First-principles data

cubic zinc peroxide was studied in r2SCAN, where its average linear thermal expansion coefficient at 300 K equals 9.1 10⁻⁶/K, its average linear CTE (300–1000 K) equals 10.6 10⁻⁶/K, its full-QHA average linear expansion coefficient α at 300 K equals 9.5 10⁻⁶/K, its mean Gruneisen coefficient γ(300 K) equals 1.32, its thermal pressure coefficient γ_V at 300 K equals 4.4 MPa/K and its volumetric expansion from zero-point vibrations relative to the static lattice equals 0.80 % of volume.
Within r2SCAN, ZrF4 [P21/c] is found to have an average linear thermal expansion coefficient at 300 K of 8.8 10⁻⁶/K, a full-QHA average linear expansion coefficient α at 300 K of 8.8 10⁻⁶/K, a mean Gruneisen coefficient γ(300 K) of 0.90, a thermal pressure coefficient γ_V at 300 K of 2.5 MPa/K, a volumetric expansion from zero-point vibrations relative to the static lattice of 0.77 % of volume and a mean atomic volume V_at (T = 300 K) of 12.16 Å^3/atom. In the lab, ZrF4 (P42/m) shows a volume of 12.04 Å³/atom (293 K, diffraction).
Sr₂MnSi₂O₇ [P4̄2₁m, tetragonal] was studied in r2SCAN+U, where its average linear thermal expansion coefficient at 300 K equals 9.6 10⁻⁶/K, its average linear CTE (300–1000 K) equals 10.9 10⁻⁶/K, its full-QHA average linear expansion coefficient α at 300 K equals 10.1 10⁻⁶/K, its mean Gruneisen coefficient γ(300 K) equals 1.23, its thermal pressure coefficient γ_V at 300 K equals 2.6 MPa/K and its volumetric expansion from zero-point vibrations relative to the static lattice equals 0.71 % of volume.
Within r2SCAN, D022 TaAl3 [I4/mmm] is found to have an average linear thermal expansion coefficient at 300 K of 8.5 10⁻⁶/K, an average linear CTE (300–1000 K) of 9.4 10⁻⁶/K, a full-QHA average linear expansion coefficient α at 300 K of 8.8 10⁻⁶/K, a mean Gruneisen coefficient γ(300 K) of 1.54, a thermal pressure coefficient γ_V at 300 K of 3.6 MPa/K and a volumetric expansion from zero-point vibrations relative to the static lattice of 0.53 % of volume. Experimentally, TaAl3 (I4/mmm) has a linear thermal expansion coefficient of 11.7 10⁻⁶/K.
Within r2SCAN, Ti₅Ge₃ [P6₃/mcm, hexagonal] is found to have an average linear thermal expansion coefficient at 300 K of 8.6 10⁻⁶/K, an average linear CTE (300–1000 K) of 9.4 10⁻⁶/K, a full-QHA average linear expansion coefficient α at 300 K of 9.0 10⁻⁶/K, an electronic component α_e of the coefficient of thermal expansion of 0.1 10⁻⁶/K, a mean Gruneisen coefficient γ(300 K) of 1.48 and a thermal pressure coefficient γ_V at 300 K of 3.5 MPa/K.
Within r2SCAN, CaHg₂ [P6/mmm, hexagonal] is found to have an average linear thermal expansion coefficient at 300 K of 28.0 10⁻⁶/K, a full-QHA average linear expansion coefficient α at 300 K of 36.0 10⁻⁶/K, an electronic component α_e of the coefficient of thermal expansion of 0.1 10⁻⁶/K, a mean Gruneisen coefficient γ(300 K) of 2.15, a thermal pressure coefficient γ_V at 300 K of 3.5 MPa/K and a volumetric expansion from zero-point vibrations relative to the static lattice of 0.51 % of volume.
Within r2SCAN, BaCuTe₂O₇ [Ama2, orthorhombic] is found to have an average linear thermal expansion coefficient at 300 K of 9.9 10⁻⁶/K, an average linear CTE (300–1000 K) of 11.2 10⁻⁶/K, a full-QHA average linear expansion coefficient α at 300 K of 10.3 10⁻⁶/K, a mean Gruneisen coefficient γ(300 K) of 1.01, a thermal pressure coefficient γ_V at 300 K of 2.3 MPa/K and a volumetric expansion from zero-point vibrations relative to the static lattice of 0.71 % of volume.
Within r2SCAN, Ca2CuO3 [Immm] is found to have an average linear thermal expansion coefficient at 300 K of 12.6 10⁻⁶/K, a full-QHA average linear expansion coefficient α at 300 K of 13.3 10⁻⁶/K, a mean Gruneisen coefficient γ(300 K) of 1.60, a thermal pressure coefficient γ_V at 300 K of 4.4 MPa/K, a volumetric expansion from zero-point vibrations relative to the static lattice of 0.90 % of volume and a mean atomic volume V_at (T = 300 K) of 12.60 Å^3/atom. Measurements on it find a volume of 12.56 Å³/atom (diffraction).
PbTi₃O₇ [P2₁/m, monoclinic] was studied in r2SCAN, where its average linear thermal expansion coefficient at 300 K equals 9.1 10⁻⁶/K, its average linear CTE (300–1000 K) equals 10.4 10⁻⁶/K, its full-QHA average linear expansion coefficient α at 300 K equals 9.7 10⁻⁶/K, its mean Gruneisen coefficient γ(300 K) equals 1.50, its thermal pressure coefficient γ_V at 300 K equals 3.9 MPa/K and its volumetric expansion from zero-point vibrations relative to the static lattice equals 0.70 % of volume.
ordered Mg₀.₁₂₅Zn₀.₈₇₅O [Cm, monoclinic] was studied in r2SCAN, where its average linear thermal expansion coefficient at 300 K equals 4.0 10⁻⁶/K, its average linear CTE (300–1000 K) equals 5.6 10⁻⁶/K, its full-QHA average linear expansion coefficient α at 300 K equals 4.1 10⁻⁶/K, its mean Gruneisen coefficient γ(300 K) equals 0.63, its thermal pressure coefficient γ_V at 300 K equals 1.7 MPa/K and its volumetric expansion from zero-point vibrations relative to the static lattice equals 0.73 % of volume.
SrIrIn₂ [Cmcm, orthorhombic] was studied in r2SCAN, where its average linear thermal expansion coefficient at 300 K equals 13.5 10⁻⁶/K, its full-QHA average linear expansion coefficient α at 300 K equals 14.5 10⁻⁶/K, its electronic component α_e of the coefficient of thermal expansion equals 0.1 10⁻⁶/K, its mean Gruneisen coefficient γ(300 K) equals 1.35, its thermal pressure coefficient γ_V at 300 K equals 2.3 MPa/K and its volumetric expansion from zero-point vibrations relative to the static lattice equals 0.31 % of volume.
Ru₃IrO₈ [Immm, orthorhombic] was studied in r2SCAN, where its average linear thermal expansion coefficient at 300 K equals 4.5 10⁻⁶/K, its average linear CTE (300–1000 K) equals 6.0 10⁻⁶/K, its full-QHA average linear expansion coefficient α at 300 K equals 4.5 10⁻⁶/K, its mean Gruneisen coefficient γ(300 K) equals 1.23, its thermal pressure coefficient γ_V at 300 K equals 3.5 MPa/K and its volumetric expansion from zero-point vibrations relative to the static lattice equals 0.71 % of volume.